| crystal | space group | case | experiment | method | remark | result |
|---|---|---|---|---|---|---|
| trigonal ZrVBr6 | P-31m, no. 162 | under an applied pressure of 3 GPa | - | r²SCAN+D3(BJ) | - | magnetic moment 0.00 μB/atom |
| cubic GeSi2N4 | Fd-3m, no. 227 | under an applied pressure of 7.5 GPa | - | HSE06+BSE | - | refractive index at 589 nm with excitons 2.309 |
| tetragonal ZnGa2SnN4 | I-42m, no. 121 | - | - | r2SCAN meta-GGA | - | lowest optical phonon at the zone centre (negative if imaginary) 165.3 cm⁻¹ |
| cubic Ba2ScSbO6 | Fm-3m, no. 225 | - | - | DFT (PBEsol) | - | volume 13.7 Å³/atom |
| orthorhombic PbMgSnSe3 | Imm2, no. 44 | - | - | DFT (PBEsol) | - | formation energy -0.71 eV/atom |
| rhombohedral Mg2CdTeO6 | R3, no. 146 | - | - | r²SCAN-L | - | volume 11.5 Å³/atom |
| Fe2P-type Pt2Ge | P-62m, no. 189 | - | - | r2SCAN meta-GGA | - | volume 15.5 Å³/atom |
| tetragonal In2AlBN4 | I-4, no. 82 | -1% [110] uniaxial strain | - | HSE06 hybrid DFT | - | theoretical smallest direct gap 2.695 eV |
| K2TiRuF6 | Fm-3m | - | - | OFR2 | doubtful | volume 15.4 Å³/atom |
| orthorhombic Hg3ZnS2Te2 | Amm2, no. 38 | - | - | HSE06 hybrid DFT | - | formation energy -0.34 eV/atom |
| hexagonal LaTeF | P6_3/mmc, no. 194 | - | - | DFT (PBEsol) | - | bulk modulus 75 GPa |
| LuOF | P21/c | - | - | HSE06 hybrid DFT | - | theoretical smallest direct gap 6.484 eV |
| cubic WO3 | Pm-3m, no. 221 | (111) biaxial strain, ε = +2.4% | unstrained WO3 (P21/c): smallest direct gap 3.5 eV (direct optical gap, photoelectrochemical) | TASK | - | theoretical smallest direct gap 2.239 eV |
| La3Y3InGa2Ge3 | C2 | - | - | MACE-MPA-0 (machine-learned potential) | - | volume 26.2 Å³/atom |
| zinc-blende InP | F-43m, no. 216 | - | volume 25.41 Å³/atom (diffraction) | DFT-LDA | - | volume 24.9 Å³/atom |
| monoclinic Pd2InF8 | C2/m, no. 12 | -1% [010] uniaxial strain | - | PET-MAD-S 1.6 (machine-learned potential) | - | lowest optical phonon at the zone centre (negative if imaginary) 66.32 cm⁻¹ |
| tetragonal BaPt2Cu4 | I4/mmm, no. 139 | - | - | mBEEF | - | volume 16.0 Å³/atom |
| YZr2N3 | I4/mmm | - | - | r²SCAN+SOC | - | volume 12.8 Å³/atom |
| cubic CaCdAg4 | F-43m, no. 216 | - | - | MACE-MPA-0 (machine-learned potential) | - | bulk modulus 58 GPa |
| tetragonal AcZn2PN4 | I-42m, no. 121 | (100) biaxial strain, ε = +0.75% | - | r2SCAN meta-GGA | - | lattice constant c 7.146 Å; density 7.338 g/cm³; mean distance to the nearest neighbour 1.888 Å; shortest distance from Ac to its first shell of neighbours 2.580 Å; longest distance from Ac to its first shell of neighbours 2.580 Å; strain normal to the (100) plane -0.686 % |
| monoclinic LaScO3 | P2_1/m, no. 11 | - | LaScO3 (Pnma): band gap 6.0 eV (onset of optical conductivity) | HSE06 hybrid DFT | - | theoretical smallest direct gap 5.415 eV |
| orthorhombic Mn2RhB2 | Cmmm, no. 65 | under +4.5% shear between [010] and [001] | - | HSE06 hybrid DFT | - | theoretical band gap 0.00 eV |
| tetragonal LiHg2AlSe4 | I-4, no. 82 | - | - | PET-MAD-S 1.6+D3(BJ) (machine-learned potential) | - | bulk modulus 44 GPa |
| rhombohedral InGa5P6 | R3, no. 146 | - | - | HSE06 hybrid DFT | - | volume 21.2 Å³/atom |